formula, space group, case, method, E_vac − EF [eV], expt.
PdSe2, Pa-3, "(001) surface, 9.4 Å film", DFT (PBE), 4.85, "PdSe2 (puckered pentagonal layered, Pbca): work function 4.88 eV (film, 20 layers, Kelvin probe force microscopy)"
Fe₃Ni intermetallic, -, "slab model of the (111) surface, approx. thickness 8 Å, Pt instead of the outermost Fe", DFT (PBE), 5.21, -
Sc4AlN5, C2/m, "(100) surface, 18.0 Å film", DFT (PBEsol), 3.24, -
L12 Ni₃In, -, "(111) surface, thickness t = 4.3 Å", RPBE, 4.26, -